Task: estimate the HSE06 result for the (010) surface plane of orthorhombic Cd3HgO4 [Pmn2_1] (slab thickness = 12.7 Å).
Answer: calculated E_gap 1.0 eV

Q: What does MS-PBEl give for tetragonal Ga4Si2TeSe [I-4]?
A: The calculated E_gap is 0.9 eV.

Q: What does r2SCAN give for a (100)-oriented film of CaZnAl (around 9 Å in thickness, indices relative to the ordered structure's axes, outermost Al exchanged for In)?
A: The calculated E_gap is 0.0 eV.

Task: estimate the r2SCAN result for a (010)-oriented film of MgOsO4 (~13 Å slab cut parallel to the {110} planes of the tetragonal parent structure).
Answer: calculated E_gap 0.0 eV

Q: What does PBEsol give for the (10-11) surface of Ni4Zn [R-3m] (8.6 Å film)?
A: The calculated E_gap is 0.0 eV.

Q: What does MS1 give for NaCN4H3O [Pmma]?
A: The calculated E_gap is 5.1 eV.

Q: What does r2SCAN+rVV10 give for the (11-20) surface plane of trigonal MgPb2S2Se [P3m1] (slab thickness = 6.1 Å)?
A: The calculated E_gap is 1.0 eV.

Q: What does SG4 give for the (001) surface of ScAg2Zn [Cmcm] (9.2 Å film)?
A: The calculated E_gap is 0.0 eV.

Q: What does r2SCAN+SOC give for the (100) surface plane of orthorhombic barium zincate (BaZnO2) [Pnma] (slab thickness = 6.0 Å)?
A: The calculated E_gap is 2.1 eV.

Q: What does HISS give for the (0001) surface of Mg2In7 [P-31m] (21.9 Å film)?
A: The calculated E_gap is 0.0 eV.

Task: estimate the optB88-vdW result for rhombohedral Al4NP3 [R3m].
Answer: calculated E_gap 0.5 eV

Q: What does HISS give for the (11-20) surface plane of lithium niobate-type magnesium titanate (slab thickness = 10.1 Å)?
A: The calculated E_gap is 5.3 eV.
As measured, bulk MgTiO3 (R-3) has a band gap of 3.7 eV (298 K).

Task: estimate the HISS result for the (010) surface plane of monoclinic CoMnS3 [P2_1/m] (slab thickness = 9.8 Å).
Answer: calculated E_gap 0.0 eV

Task: estimate the optPBE-vdW result for monoclinic HgIn2PbCl4 [C2/m].
Answer: calculated E_gap 1.3 eV

Q: What does rVV10 give for a sheet of Sb6S4Te5 [C2/m] (2 layers)?
A: The calculated E_gap is 0.4 eV.

Task: estimate the r2SCAN+SOC result for the (010) surface of LaInO3 [P21/m] (4.1 Å film).
Answer: calculated E_gap 3.2 eV

Task: estimate the HSE06 result for the (010) surface plane of monoclinic ScInZnSe3 [P2_1/m] (slab thickness = 3.9 Å).
Answer: calculated E_gap 2.8 eV

Task: estimate the HSE06 result for MgCoCuO3 [Pmn21] (remark: doubtful).
Answer: calculated E_gap 1.5 eV

Task: estimate the HISS+SOC result for 3R beta-CuCNS.
Answer: calculated E_gap 4.0 eV
As measured, it has a band gap of 3.6 eV (beta, hexagonal (rhombohedral), powder, UV-visible absorption).

Q: What does HISS give for the (010) surface plane of orthorhombic ScAgSnS3 [Cmcm] (slab thickness = 20.5 Å)?
A: The calculated E_gap is 1.6 eV.

Q: What does HSE06 give for YTi6Sn4 [R-3m]?
A: The calculated E_gap is 0.0 eV.

Q: What does HSE06 give for Ge6SnSi3C6 [Pm]?
A: The calculated E_gap is 0.9 eV.

Task: estimate the rVV10 result for orthorhombic TaCoTe5 [Cmcm].
Answer: calculated E_gap 0.0 eV

Task: estimate the PBEsol result for TaWC2 [P-6m2].
Answer: calculated E_gap 0.0 eV

Task: estimate the HSE06 result for the (100) surface of GeSi3 [P-4m2] (9.7 Å film, hydrogen-capped).
Answer: calculated E_gap 1.6 eV

Q: What does PBEsol give for the (110) surface plane of tetragonal Ti2RuNi2Al5 [P4/mmm] (slab thickness = 6.2 Å)?
A: The calculated E_gap is 0.0 eV.

Q: What does rVV10 give for a two-dimensional structure of monoclinic Bi2In3SbTe9 [Cm] (thickness of 2 layers) (remark: doubtful: the gap is so narrow that the bands may be crossed or inverted)?
A: The calculated E_gap is 0.1 eV.

Q: What does HSE06 give for tetragonal MnRh5Cu2 [I4/mmm]?
A: The calculated E_gap is 0.0 eV.

Q: What does HSE12s give for the (100) surface of YHfSb [P4/nmm] (8.5 Å film)?
A: The calculated E_gap is 0.0 eV.

Task: estimate the HISS result for the (110) surface plane of monoclinic K2SnBr4 [C2/m] (slab thickness = 8.1 Å).
Answer: calculated E_gap 4.2 eV

Task: estimate the LDA result for the (100) surface plane of tetragonal Sc2Cu2In [P4/mbm] (slab thickness = 3.6 Å).
Answer: calculated E_gap 0.0 eV

Q: What does optB86b-vdW give for orthorhombic NbRhAs [Pnma]?
A: The calculated E_gap is 0.0 eV.